At the DFT (r2SCAN) level, CsCl-type GdAl (Pm-3m) shows a shear elastic modulus of 36 GPa and an elastic modulus of 90 GPa.
According to hybrid DFT (HSE06), In2AlBr6 (P-4) has a calculated Eg (direct) of 3.26 eV.
At the DFT (r2SCAN) level, La2NiPdO6 (P21/c) shows a theoretical density of 7.32 g/cc and an E_coh of 5.72 eV/atom.
At the DFT (r2SCAN) level, NiNb3N2 (P-6m2) shows a volume of 12.3 Å3/atom.
At the DFT (PBE) level, LiMgSn (P-6m2) shows a ΔEf of -0.21 eV/atom.
According to DFT (PBE), YWB4 (Cmmm) has a ΔEf of -0.59 eV/atom.
At the DFT (r2SCAN) level, Co3Se4 (C2/m) shows a ΔEf of -0.30 eV/atom. Experiment gives Co0.75Se (alloy) a formation enthalpy of -54.5 kJ/mol (298.15 K, recalculated from high-temperature measurements).
At the DFT (r2SCAN) level, Na2CoTiO4 (Imma) shows a largest local moment of 2.54 μB, a saturation magnetization of 0.00 T and an energy of the lowest non-ferromagnetic order relative to the ferromagnetic state of -12 meV per magnetic atom.
At the DFT (PBE) level, BaZnS2 (Pnma) shows a calculated Eg (direct) of 2.05 eV.
At the r2SCAN+rVV10 level, Ni(NH3)2Br2 (C2/m) shows a volume of 11.6 Å3/atom.
At the r2SCAN+U level, Fe8Si3O16 (P1) shows a net magnetization of 0.07 μB/atom.
According to r2SCAN+U, nickel orthotellurate (Ni3TeO6) (R3) has a largest local moment of 1.70 μB, a saturation magnetization of 0.00 T and an energy of the lowest non-ferromagnetic order relative to the ferromagnetic state of -10.6 meV per magnetic atom. In the lab, Ni3TeO6 (R3) shows an ordered moment of 2.03 μB (for Ni, neutron powder diffraction).
At the hybrid DFT (HSE06) level, Tl2Cd3PoTe3 (P-3m1) shows a calculated band gap of 0.64 eV.
At the DFT (r2SCAN) level, CuB3Se5 (P1) shows a ΔEf of -0.14 eV/atom.
According to a test of r2SCAN's magnetic order (no splitting calculated), potassium hexafluoromolybdate(III) (K3MoF6) (Fm-3m) has an average altermagnetic splitting ⟨ΔE⟩ from HSE06 of 0.000 eV.
At the DFT (PBE) level, MnFeGe (P4/nmm) shows a ΔEf of -0.09 eV/atom.
At the r2SCAN+U+rVV10 level, LuCoO3 (Pnma) (remark: the magnetic order is undecided) shows a net magnetization of 0.00 μB/atom.
According to DFT (r2SCAN), the (101) face of MgCu2Si2 (I4/mmm) has a work function of 3.65 eV.
According to DFT (r2SCAN), beryllium molybdate (BeMoO4) (P6422) has a net magnetization of 0.00 μB/atom.
At the DFT (r2SCAN) level, GdMgPd2 (Fm-3m) shows a ΔEf of -0.73 eV/atom.
According to DFT (r2SCAN), potassium hexabromoiridate(IV) (K2IrBr6) (P4/mnc) has a ΔEf of -1.10 eV/atom.
According to r2SCAN+D4, PI4Cl3 (P21/m) has a ΔEf of -0.37 eV/atom.
At the r2SCAN+rVV10 level, Li2CaPb (Fm-3m) shows a shear elastic modulus of 29 GPa and an elastic modulus of 68 GPa.
According to DFT (PBE), Zr3TiNi2 (Fmm2) has a ΔEf of -0.30 eV/atom.